DFT results

compound	space group	case	method	remark	result	experiment
silica	P2₁3	-	PBEsol	doubtful	m_h* (harmonic average over directions) 2.031 m₀	-
In1 La2 O6 Sc1	P2₁/c	-	PBEsol	-	bulk elastic modulus 161 GPa	-
Co1 Pt1	Pm-3m	-	RPBE	doubtful: it includes the strain energy of another functional's geometry	formation energy per atom 0.05 eV atom⁻¹	Co1 Pt1 (P4/mmm): formation enthalpy -26.8 kJ/mol (ordered)
Bi2Se3	Pnma	-	PBE+D3(BJ)	-	length of lattice vector a 11.64 Å; unit-cell edge length b 4.115 Å; c-axis lattice parameter 11.42 Å; crystallographic density D_x 7.947 g cm⁻³; mean distance to the closest neighbouring atom 2.809 Å; shortest bond length from Bi to its first coordination sphere 2.759 Å	a = 11.83, b = 4.09, c = 11.62 Å (diffraction, on the paper's own axes); Bi2Se3 (hexagonal, R-3m): density 7.5 g/cm³ (298 K)
O5 Te2 Zn1	Pbcn	-	MACE-MPA-0 (machine-learned potential)	-	bulk elastic modulus 61 GPa	-
Mg5S4Se	R3m	-	LAK	-	calculated bandgap 3.81 eV	-
hafnia	P4₂/nmc	+2.25% biaxial strain parallel to (001), zero out-of-plane strain	LDA	-	mean distance to the closest neighbouring atom 2.070 Å; shortest bond length from O to its first coordination sphere 2.070 Å; longest O–X distance (X = first-shell neighbor) 2.600 Å	-
Ge1 Si2	Cm	ε_[010] = -1%, uniaxial	PBEsol	-	longest Ge–X distance (X = first-shell neighbor) 2.424 Å; strain averaged over the two transverse directions 0.209 %	-
C2 Ge1 Sn2	Imm2	-	r2SCAN+rVV10	-	calculated bandgap 0.00 eV	-
Ge1 N4 Si2	Cc	-3% isotropic strain within the (001) plane	MACE-MPA-0 (machine-learned potential)	-	energy relative to the unstrained structure 29.15 meV/atom; average in-plane normal stress (+ tensile, − compressive) -15.51 GPa	-
MnTiO3	Imma	-	PBE	not the ground state	conduction-band effective mass 0.85 m₀	-
Ge2 Si2 Ta1 Ti1	C2	-	PBEsol	-	length of lattice vector a 4.869 Å; unit-cell edge length b 8.417 Å; c-axis lattice parameter 4.978 Å; crystallographic density D_x 8.025 g cm⁻³; mean distance to the closest neighbouring atom 2.573 Å; conventional unit cell angle β 119.2 degrees	-
Ba1 Ni1 Sn1 Te4	I-4	-0.75% isotropic strain within the (001) plane	PBE	-	lattice strain Δd/d_0 of the (001) planes 0.645 %	-
CdI2-type magnesium bromide	P-3m1	-0.5% isotropic strain within the (0001) plane	PBE+D3(BJ)	doubtful	birefringence n_∥ − n_⊥ relative to the optic axis -0.092	-
O6 Re1 Sr2 V1	Fm-3m	-	PBEsol	-	lowest q = 0 optical phonon frequency ν_opt (minus sign if imaginary) 86.29 cm-1	-
hexagonal lithium iodide	-	-0.75% isotropic strain within the (0001) plane	PBEsol	-	lowest q = 0 optical phonon frequency ν_opt (minus sign if imaginary) 28.11 cm-1; ⟨ε_∞⟩ 3.300; n_∞ (orientational average) 1.817; birefringence n_∥ − n_⊥ relative to the optic axis 0.008	unstrained LiI (Fm-3m): electronic permittivity 3.8 (tabulated), refractive index 1.96 (at 470 nm, Eu-activated)